Ag3Ca3PSb2 [No. 174]
functional: PET-OMat-S (machine-learned potential)
shear modulus (Hill average): 29.44 GPa
Young's modulus (Hill average): 74.65 GPa
elastic constant C11: 87.34 GPa
elastic constant C12: 29.12 GPa
elastic constant C13: 39.42 GPa
elastic constant C33: 93.18 GPa

Sr2HfGeO6 [Fm-3m], at 5 GPa
functional: LDA
shear modulus (Hill average): 124.8 GPa
Young's modulus (Hill average): 315.9 GPa
elastic constant C11: 420.5 GPa
elastic constant C12: 125.8 GPa
elastic constant C44: 111.7 GPa

TlCsI3 [No. 221]
functional: SevenNet-0 (machine-learned potential)
shear modulus (Hill average): 2.62 GPa
Young's modulus (Hill average): 7.30 GPa
elastic constant C11: 17.47 GPa
elastic constant C12: 7.83 GPa
elastic constant C44: 1.70 GPa
Poisson's ratio (Hill average): 0.390

RuBi2ScO6 [No. 146]
functional: PET-OMat-S (machine-learned potential)
shear modulus (Hill average): 44.43 GPa
Young's modulus (Hill average): 117.9 GPa
elastic constant C11: 201.1 GPa
elastic constant C12: 122.7 GPa
elastic constant C13: 80.69 GPa
elastic constant C33: 118.2 GPa

W3Ta3C2N [No. 143]
functional: SevenNet-l3i5 (machine-learned potential)
shear modulus (Hill average): 77.11 GPa
Young's modulus (Hill average): 209.4 GPa
elastic constant C11: 330.1 GPa
elastic constant C12: 194.2 GPa
elastic constant C13: 207.9 GPa
elastic constant C33: 331.1 GPa

SnTiCa2O6 [No. 25]
functional: rigid-ion Morse (force field)
remark: doubtful: the cell is unstable against strain in DFT
shear modulus (Hill average): 99.29 GPa
Young's modulus (Hill average): 248.5 GPa
Poisson's ratio (Hill average): 0.251
longitudinal speed of sound in a polycrystal: 8.002 km/s
transverse speed of sound in a polycrystal: 4.611 km/s
elastic Debye temperature: 662.4 K

ordered Sn0.125Si0.875 [No. 215]
functional: LDA
shear modulus (Hill average): 54.44 GPa
Young's modulus (Hill average): 135.2 GPa
elastic constant C11: 142.3 GPa
elastic constant C12: 59.58 GPa
elastic constant C44: 65.42 GPa
Poisson's ratio (Hill average): 0.241

NiAl2Rh [No. 156]
functional: PET-OMat-S (machine-learned potential)
shear modulus (Hill average): 64.02 GPa
Young's modulus (Hill average): 166.8 GPa
elastic constant C11: 211.2 GPa
elastic constant C12: 89.57 GPa
elastic constant C13: 92.69 GPa
elastic constant C33: 317.9 GPa

Ge9Sn [R3m]
functional: PET-MAD-S 1.6 (machine-learned potential)
shear modulus (Hill average): 32.40 GPa
Young's modulus (Hill average): 81.71 GPa
elastic constant C11: 102.6 GPa
elastic constant C12: 35.87 GPa
elastic constant C13: 30.27 GPa
elastic constant C33: 114.5 GPa

ordered IrGe0.25Si0.75 [No. 6]
functional: PET-OMat-S (machine-learned potential)
shear modulus (Hill average): 79.40 GPa
Young's modulus (Hill average): 210.1 GPa
Poisson's ratio (Hill average): 0.323
longitudinal speed of sound in a polycrystal: 4.858 km/s
transverse speed of sound in a polycrystal: 2.484 km/s
elastic Debye temperature: 336.5 K

simple cubic As
functional: optB88-vdW
remark: doubtful: the k-mesh, or the interpolation on it, may be too coarse
shear modulus (Hill average): 35.59 GPa
Young's modulus (Hill average): 91.23 GPa
elastic constant C11: 146.3 GPa
elastic constant C12: 31.32 GPa
experimental value: As (R-3m): Young's modulus = 39.8 GPa

Cd3Te3O10 [No. 4]
functional: MACE-MPA-0+D3(BJ) (machine-learned potential)
shear modulus (Hill average): 22.55 GPa
Young's modulus (Hill average): 60.01 GPa
Poisson's ratio (Hill average): 0.331
longitudinal speed of sound in a polycrystal: 3.803 km/s
transverse speed of sound in a polycrystal: 1.912 km/s
elastic Debye temperature: 259.9 K

InGa2P3 [P3m1], on the lattice of InGa2As3
functional: LDA
shear modulus (Hill average): 40.70 GPa
Young's modulus (Hill average): 94.24 GPa
elastic constant C11: 102.8 GPa
elastic constant C12: 18.80 GPa
elastic constant C13: 13.37 GPa

ordered W0.5Mo0.5Te2 [No. 187]
functional: LDA
shear modulus (Hill average): 38.58 GPa
Young's modulus (Hill average): 90.38 GPa
elastic constant C11: 146.8 GPa
elastic constant C12: 30.79 GPa
elastic constant C13: 14.22 GPa

SnO2 [No. 61]
functional: PBEsol
shear modulus (Hill average): 72.23 GPa
Young's modulus (Hill average): 189.3 GPa
Poisson's ratio (Hill average): 0.310
longitudinal speed of sound in a polycrystal: 6.331 km/s
transverse speed of sound in a polycrystal: 3.320 km/s
experimental value: SnO2 (P42/mnm): shear modulus = 101 GPa (single crystal, Voigt-Reuss-Hill average of ultrasonic elastic constants), Young's modulus = 263 GPa (298 K), Poisson's ratio = 0.29 (single crystal, Voigt-Reuss-Hill average of ultrasonic elastic constants); SnO2 (cassiterite, P42/mnm): transverse speed of sound = 3.4 km/s (mean value for mineral); SnO2 (rutile, P42/mnm): longitudinal speed of sound = 7.02 km/s

BiCaBa [No. 139]
functional: PBE
shear modulus (Hill average): 16.70 GPa
Young's modulus (Hill average): 40.40 GPa
elastic constant C11: 40.16 GPa
elastic constant C12: 2.26 GPa
elastic constant C13: 17.67 GPa
elastic constant C33: 73.11 GPa

Al3Ga3P4As2 [No. 25]
functional: PET-OMat-S (machine-learned potential)
shear modulus (Hill average): 44.65 GPa
Young's modulus (Hill average): 111.3 GPa
Poisson's ratio (Hill average): 0.246
Vickers hardness (empirical estimate): 6.742 GPa
longitudinal speed of sound in a polycrystal: 6.079 km/s
transverse speed of sound in a polycrystal: 3.528 km/s

Pb3Ge2Se5 [No. 166]
functional: PET-OMat-S (machine-learned potential)
shear modulus (Hill average): 27.55 GPa
Young's modulus (Hill average): 69.37 GPa
elastic constant C11: 80.08 GPa
elastic constant C12: 22.98 GPa
elastic constant C13: 37.66 GPa
elastic constant C33: 76.14 GPa

GaTlPAs [No. 25]
functional: LDA
remark: doubtful
shear modulus (Hill average): 34.21 GPa
Young's modulus (Hill average): 87.47 GPa
Poisson's ratio (Hill average): 0.278
longitudinal speed of sound in a polycrystal: 4.140 km/s
transverse speed of sound in a polycrystal: 2.294 km/s
elastic Debye temperature: 262.8 K

YInN2 [Pm]
functional: PET-OMat-S (machine-learned potential)
shear modulus (Hill average): 82.43 GPa
Young's modulus (Hill average): 209.0 GPa
Poisson's ratio (Hill average): 0.268
longitudinal speed of sound in a polycrystal: 6.127 km/s
transverse speed of sound in a polycrystal: 3.450 km/s
elastic Debye temperature: 475.4 K

NbAlBa2O6 [No. 225]
functional: SevenNet-0+D3(BJ) (machine-learned potential)
shear modulus (Hill average): 86.62 GPa
Young's modulus (Hill average): 219.6 GPa
Poisson's ratio (Hill average): 0.268
longitudinal speed of sound in a polycrystal: 6.578 km/s
transverse speed of sound in a polycrystal: 3.705 km/s
elastic Debye temperature: 523.1 K

2H-Si0.5Ge0.5
functional: PBE
shear modulus (Hill average): 55.04 GPa
Young's modulus (Hill average): 132.6 GPa
energy relative to the P3m1 structure: 18.86 meV/atom

AlBi3O6 [No. 146]
functional: SevenNet-l3i5 (machine-learned potential)
shear modulus (Hill average): 14.89 GPa
Young's modulus (Hill average): 42.43 GPa
elastic constant C11: 162.7 GPa
elastic constant C12: 129.7 GPa
elastic constant C13: 61.59 GPa
elastic constant C33: 92.57 GPa

mu-Co7Ta6
functional: MACE-MPA-0 (machine-learned potential)
shear modulus (Hill average): 77.12 GPa
Young's modulus (Hill average): 207.3 GPa
elastic constant C11: 324.0 GPa
elastic constant C12: 161.6 GPa
elastic constant C13: 164.0 GPa
elastic constant C33: 368.4 GPa